Computed values

compound; space group; case; method; remark; result; lab value
ordered Sr0.75Ca0.25O; Pm-3m; P_O defect (next to 2 Ca and 4 Sr), 1 in 16; r2SCAN; -; "lattice constant a 5.167 angstrom; mean distance between the dopant and its 6 nearest neighbours 2.786 angstrom; volume change per atom 5.126 %"; -
AuCu3; I4/mmm; -; r2SCAN; -; "lattice constant a 3.739 angstrom; c-axis length 7.464 angstrom"; -
CsAuCdTe2; C2/m; -; PBEsol; -; "lattice constant a 6.858 angstrom; unit cell dimension b 14.69 angstrom; c-axis length 7.007 angstrom"; -
Hf2Ti5N7; R-3m; -; r2SCAN; -; "lattice constant a 3.061 angstrom; c-axis length 52.32 angstrom"; -
ordered Mg0.8Cd0.2Te; Cm; -; r2SCAN; -; "lattice constant a 7.941 angstrom; unit cell dimension b 4.585 angstrom; c-axis length 18.87 angstrom"; -
coesite (SiO2); -; Se_Si defect (site 2 of 2), 1 in 8; r2SCAN; -; "lattice constant a 7.540 angstrom; unit cell dimension b 12.26 angstrom; c-axis length 7.004 angstrom; mean distance between the dopant and its 4 nearest neighbours 1.812 angstrom; volume change per atom 3.014 %"; -
enargite-type Cu3PS4; -; Bi_P defect, 1 in 4; r2SCAN; -; "lattice constant a 7.343 angstrom; unit cell dimension b 6.382 angstrom; c-axis length 6.113 angstrom; mean distance between the dopant and its 4 nearest neighbours 2.530 angstrom; volume change per atom 4.461 %"; -
vysotskite (PdS); P42/m; Au substituting for Pd (site 2 of 3), 1 in 16; r2SCAN; -; "lattice constant a 6.498 angstrom; c-axis length 6.647 angstrom; mean distance between the dopant and its 4 nearest neighbours 2.422 angstrom; volume change per atom 0.901 %"; -
LiHfPtAl; F-43m; -; PBEsol; -; lattice constant a 6.263 angstrom; -
MgHf2In3; P4/mmm; Hg_In defect (next to 4 Hf, 4 In and 4 Mg), 8.33% Hg; r2SCAN; doubtful: differences from other cells or methods may come from unequal k-meshes, smearings or other settings; "lattice constant a 3.118 angstrom; c-axis length 13.25 angstrom"; -
Pb3Sn2HgTe6; P-1; -; PBEsol; -; "lattice constant a 4.460 angstrom; unit cell dimension b 8.912 angstrom; c-axis length 10.03 angstrom"; -
SnGe11; C222; -; r2SCAN; -; "lattice constant a 5.754 angstrom; unit cell dimension b 17.25 angstrom; c-axis length 5.754 angstrom"; -
AgBC4N4; P-43m; In_Ag defect, 1 in 4; r2SCAN; -; "lattice constant a 5.906 angstrom; mean distance between the dopant and its 4 nearest neighbours 2.792 angstrom; volume change per atom 8.692 %"; -
Sn6Ge5Si; P3m1; Al substituting for Ge (site 2 of 5), 1 in 15; r2SCAN; -; "lattice constant a 4.285 angstrom; c-axis length 21.57 angstrom; mean distance between the dopant and its 4 nearest neighbours 2.601 angstrom; volume change per atom -0.275 %"; -
TaWSSe3; P3m1; -; r2SCAN+rVV10; -; "lattice constant a 3.344 angstrom; c-axis length 25.73 angstrom"; -
NaCaVO4; Cmcm; -; r2SCAN; -; "lattice constant a 5.876 angstrom; unit cell dimension b 9.262 angstrom; c-axis length 7.120 angstrom"; a = 5.869, b = 9.3, c = 7.156 Å (powder XRD, on the paper's own axes)